Al4NiPt3 (R3, rhombohedral), uniaxial strain ∥ [11-20]: +3%, transverse dimensions constant; PET-OMat-S (machine-learned potential); E_strained − E_unstrained: 10.55 meV atom⁻¹; uniaxial normal stress (compression negative): 7.577 GPa
CuPd5Sn6 (P-3m1, trigonal); SevenNet-l3i5 (machine-learned potential); formation energy from the elements: -0.4 eV per atom
ordered Hf0.75Zr0.25O2 (P-4m2, tetragonal); DFT-PBE; lattice constant a: 3.597 Å; c-axis length: 10.48 Å; density ρ: 9.239 g cm⁻³; mean nearest-neighbour distance: 2.068 Å
ScTaSbP (P-6m2), +2.4% uniaxial strain along [0001]; DFT-PBE; DOS within ~0.4 eV of EF: 0.438 states/eV per atom
CoFe2 (Fmmm, orthorhombic), (010) biaxial strain, ε = +1.5%; PET-OMat-S (machine-learned potential); volume per atom: 12 Å³/atom
LuO4Ta (P-4m2, tetragonal); DFT-PBEsol; formation energy from the elements: -3.1 eV per atom
CdMn2Te3 (P3m1, trigonal), +2% [0001] uniaxial strain; DFT-PBE; volume per atom: 26 Å³/atom
rock-salt TiC (Fm-3m); DFT-r2SCAN; ν_VRH: 0.203; longitudinal sound velocity vl (polycrystalline): 10.33 km/s; aggregate shear-wave velocity VS: 6.301 km/s; Debye temperature ΘD from the average sound velocity: 956.4 K [experiment: Poisson's ratio = 0.182 (rock salt), longitudinal speed of sound = 10.09 km/s (ceramic, 96% dense, pulse-echo ultrasonic), transverse speed of sound = 6.1 km/s (ceramic, 96% dense, pulse-echo ultrasonic), Debye temperature = 845 K (calorimetric)]
V2MnCoBi2 (R3m), on the lattice of V2MnCoSb2; DFT-PBE; compression modulus: 186 GPa
GeSi5N8 (I-4), -1% biaxial strain in the (110) plane; DFT-PBEsol; electron band mass: 0.62 m_e
Cd2HgSTe2 (Imm2), -1.6% uniaxial strain along [001]; DFT-PBEsol (remark: doubtful: the gap is so narrow that the bands may be crossed or inverted); calculated energy band gap: 0.1 eV
S8Sn3V, isolated sheet; rSCAN (remark: doubtful: a missing or small moment may come from starting with too little spin, or none); DOS within ~0.2 eV of EF: 0.495 states/eV per atom
BaPd2As2 (C2/m); MS2 (remark: doubtful: it includes the strain energy of another functional's geometry); formation energy from the elements: -0.8 eV per atom
AlNiTa (Cmmm, orthorhombic); DFT-PBEsol; volume per atom: 14 Å³/atom
In3AlP4 (P-43m), +2.4% biaxial strain in the (001) plane; WC; direction-averaged hole mass mh (harmonic mean): 0.201 m_e; E_strained − E_unstrained: 7.528 meV atom⁻¹; average in-plane stress (tensile positive): 2.161 GPa
K6NbAsSe8 (R3); DFT-r2SCAN; electron band mass: 0.68 m_e
ordered Cd0.5Hg0.5Se0.5Te0.5 (I-4m2, tetragonal); Stillinger-Weber (force field); Voigt–Reuss–Hill shear modulus: 19.69 GPa; VRH Young's modulus: 51.78 GPa; C11: 75.51 GPa; C12: 28.07 GPa; C13: 36.42 GPa; C33: 66.81 GPa
CO2Pb2 (I-4m2, tetragonal), keeping the Sn2CO2 lattice; PBE+D3(BJ); mean nearest-neighbour distance: 2.105 Å; mean bond length between the Pb site and its 4 nearest neighbours: 2.139 Å
Mn2O5Sb2 (P-3m1, trigonal); MS2 (remark: doubtful: the average over energy may be far from the value at the Fermi level itself, and can even change the other way); DOS within ~0.2 eV of EF: 0.092 states/eV per atom; spin polarization ratio near the Fermi energy: 79.14 %
AsSbSeTe2, isolated sheet, keeping the SbScSeTe2 lattice; DFT-PBEsol; IP: 4.9 eV
defect chalcopyrite In2Te4Zn, (001) biaxial strain, ε = +0.5%; HSE06@PBE; calculated minimum vertical band gap: 1.658 eV [experiment: unstrained In2Te4Zn (I-4): smallest direct gap = 1.87 eV (reflectivity)]
NbS4Se4W3 (P3m1, trigonal); SevenNet-0 (machine-learned potential) (remark: doubtful: it includes the strain energy of another functional's geometry); formation energy from the elements: -0.8 eV per atom
Si11GeN16 (P1), +2% uniaxial strain along [001], other dimensions held; DFT-r2SCAN; mean nearest-neighbour distance: 1.739 Å; distance from nitrogen to the closest atom in its first coordination shell: 1.721 Å; largest N–ligand distance in the first coordination shell: 1.847 Å
α-quartz O2Si; PBE0@PBE; calculated minimum vertical band gap: 8.744 eV [experiment: O2Si (P42/mnm): optical gap = 8.75 eV (single crystal, 290 K, optical absorption threshold)]